## 3C-barium ruthenate
DFT-PBEsol results
density ρ: 7.594 g/cm³
nearest-neighbor distance averaged over all atoms: 2.150 Å
a: 3.971 Å
average distance from the Ba site to its 12 nearest neighbors: 2.808 Å
experiment: a = 4.006 Å (powder X-ray diffraction)

## FeSn2 (iron distannide) [Fmmm], +1% uniaxial strain along [001]
DFT-PBE results
average volume per atom: 19 Å³/atom
experiment: unstrained FeSn2 (I4/mcm): volume 18.92 Å³/atom (295 K, diffraction)

## Pb2BiTaO6 [Amm2]
DFT-r2SCAN results
average electron effective mass: 0.56 m_e

## K2NaScF6 [P4/mmm], +1.6% biaxial strain in the (110) plane
DFT-PBE results
(110) out-of-plane strain: -0.801 %

## FePd2PtNi4 [P4mm], +2.25% uniaxial strain along [001]
DFT-r2SCAN results
magnetic moment per atom: 0.9 Bohr magnetons per atom

## zinc-blende GaAs [F-43m], +0.8% uniaxial strain along [110]
r²SCAN0 results
computed band gap Eg: 1.8 eV
experiment: unstrained GaAs (cubic, F-43m): band gap 1.4 eV (298 K)

## hcp hafnium [P6_3/mmc], at 3 GPa
DFT-PBEsol results
a: 3.128 Å
c lattice constant: 4.958 Å
density ρ: 14.11 g/cm³
nearest-neighbor distance averaged over all atoms: 3.067 Å
shortest Hf nearest-neighbour distance: 3.067 Å
longest Hf–X distance (X = first-shell neighbor): 3.128 Å
experiment: Hf (hcp, P63/mmc) at ambient pressure: density 13.31 g/cm³; Hf (α, hcp, P63/mmc) at ambient pressure: a = 3.195, c = 5.051 Å

## GeSiN2O [P2_1], +2.25% biaxial strain in the (100) plane
HSEsol results
computed band gap Eg: 4.8 eV

## Hg2SSe [P3m1]
PBEsol+D3 results
average volume per atom: 27 Å³/atom

## TiTaNbCo9 [Amm2], -4.5% uniaxial strain along [001]
PET-OMat-S (machine-learned potential) results
average volume per atom: 12 Å³/atom

## RbZn4As3 [P4/mmm], -1.5% biaxial strain in the (001) plane
PBE0 results
computed direct band gap: 1.463 eV
experiment: unstrained RbZn4As3 (P4/mmm): band gap 0.58 eV (polycrystal, Arrhenius fit of intrinsic resistivity above 595 K)

## MgZnO2 [P3m1], +3% biaxial strain in the (0001) plane
DFT-PBEsol results
energy difference ΔE with respect to the unstrained lattice: 11.18 meV/atom
average of the two in-plane principal stresses (tension taken as positive): 4.554 GPa

## TiSi4C5 [R3m], -1% biaxial strain in the (0001) plane
GFN1-xTB (tight binding) results
computed direct band gap: 0.838 eV

## ordered NbAs0.5P0.5 [Imm2], +2% biaxial strain in the (001) plane, other dimensions held
DFT-PBE results
remark: doubtful
electronic DOS in a window of about ±0.2 eV centered on the Fermi energy: 0.192 states/eV per atom

## Y2In3BP6 [Cm]
PET-OMat-S (machine-learned potential) results
remark: without LO-TO splitting
ω_max(Γ): 660 cm^-1

## tetragonal barium titanate
DFT-PBEsol results
average electron effective mass: 0.64 m_e
experiment: electron mass 6.5 m_e